rhombohedral perovskite AlLaO3, +0.75% [1-100]/[11-20] shear strain by GGA-PBEsol (remark: doubtful: the cell may not be fully relaxed) => minimum optical phonon frequency ω_min at the Γ point (imaginary modes negative) 22.27 1/cm
L12 AgPt3, +0.8% biaxial strain parallel to (001) by DFT-LDA => mean atomic volume 15.0 A^3/atom; vs lab value: unstrained AgPt3 (Pm-3m): volume = 14.83 Å³/atom (diffraction)
rhombohedral ZnSiN2 [R-3m, #166], +2.4% uniaxial deformation along [0001], cell otherwise fixed by GGA-PBEsol => directionally averaged hole effective mass (harmonic mean) 0.663 m0, E_strained − E_unstrained 7.228 meV atom⁻¹, σ_uniaxial (tensile > 0) 11.30 GPa
monoclinic AlBiTe3 [P21/m, #11] by optB86b-vdW => calculated Eg^dir 0.690 eV
tetragonal Al3Ru2 [I4/mmm, #139], -1.5% biaxial strain parallel to (110) by AM05 => mean atomic volume 13.2 A^3/atom
Na2YBiTe4 [P2/m], -2% biaxial strain in the (100) plane by GGA-PBEsol (remark: without LO-TO splitting) => highest phonon wavenumber at q = 0 (without LO–TO splitting) 176 1/cm
orthorhombic Ti2ScN2 [Immm, #71] by rSCAN (remark: doubtful: it includes the strain energy of another functional's geometry) => enthalpy of formation -1.73 eV atom⁻¹
monoclinic Al3CuIrAg [P2/m, #10], at the lattice parameters of RuIrCuAl3 by HSE => calculated band gap 0.00 eV
tetragonal In2BaSb [P4mm, #99] by HISS => density of electronic states g(E) within roughly 0.2 eV on either side of the Fermi level 0.240 states/eV per atom, mean Fermi speed 6.376 10⁵ m/s
monoclinic wolframite-type CuWO4 [P2/c], +3% biaxial strain in the (010) plane by HSE (remark: not the ground state) => calculated band gap 2.99 eV; vs lab value: unstrained CuWO4 (P-1): band gap = 2.3 eV
YRh2Ga2C [Fmmm] by PET-MAD-S 1.6 (machine-learned potential) => mean atomic volume 16.7 A^3/atom
rhombohedral SnZnSc2O6 [R3, #146], +2% uniaxial deformation along [0001] by G0W0+BSE => RI at 589 nm (incl. excitons) 2.116